First-principles data

Task: estimate the PBEsol result for RbLuTe2 in No. 166 (remark: without LO-TO splitting).
Answer: highest phonon wavenumber at q = 0 (without LO–TO splitting) 145 cm-1

Task: estimate the r2SCAN result for WTaAl2 in No. 123 (in the TiTaAl2 lattice) (remark: without LO-TO splitting).
Answer: highest phonon wavenumber at q = 0 (without LO–TO splitting) 325 cm-1

Q: What does AM05 give for cubic Sc3In?
A: The near-Fermi-level density of states (DOS, window half-width ≈ 0.2 eV) is 1.779 states/eV per atom and the average vF is 1.818 10⁵ m/s.

Q: What does LDA give for ordered Zn0.75Hg0.25Te in No. 215 (remark: doubtful: it includes the strain energy of another functional's geometry)?
A: The ΔE_mix vs. F-43m ZnTe and F-43m HgTe is 9.753 meV/atom.

Q: What does PBE give for AgNiSn2 in P-3m1?
A: The computed energy gap is 0.00 eV.

Q: What does PBEsol give for hcp Zn?
A: The K0 is 85 GPa.
When it is measured, the bulk modulus is 60 GPa.

Task: estimate the PBE result for HfNbSi2 in No. 166.
Answer: cell volume per atom 18.1 Å3/atom

Q: What does PBEsol give for NiAs-type VP in No. 194?
A: The near-Fermi-level density of states (DOS, window half-width ≈ 0.2 eV) is 0.600 states/eV per atom, the Drude ħω_p (rms average over x, y and z) is 3.206 eV, the in-plane Drude plasma frequency is 2.933 eV, the c-axis Drude plasma frequency is 3.690 eV, the ⟨ρλ⟩ (orientational average) is 14.51 10⁻¹⁶ Ω m² and the ρ0λ within the basal plane is 15.58 10⁻¹⁶ Ω m².

Q: What does r2SCAN give for hexagonal close-packed Zr?
A: The cell volume per atom is 23.5 Å3/atom.
Experiment gives it a volume of 23.28 Å³/atom (diffraction).

Task: estimate the PBE result for fcc Pd (uniaxially strained by +1.2% along [001]).
Answer: near-Fermi-level density of states (DOS, window half-width ≈ 0.2 eV) 2.257 states/eV per atom, average vF 2.767 10⁵ m/s, Drude ħω_p (rms average over x, y and z) 6.945 eV, in-plane Drude plasma frequency 6.938 eV, c-axis Drude plasma frequency 6.959 eV and ⟨ρλ⟩ (orientational average) 4.354 10⁻¹⁶ Ω m²
Experiment gives unstrained Pd (Fm-3m) a plasma energy of 6.5 eV (crystalline, Drude fit).

Q: What does PBE give for Ir2CuAl in P3m1?
A: The enthalpy of formation is -0.13 eV/atom.

Task: estimate the HSE06@PBE result for Sr4Cl7F in No. 215.
Answer: computed energy gap 6.34 eV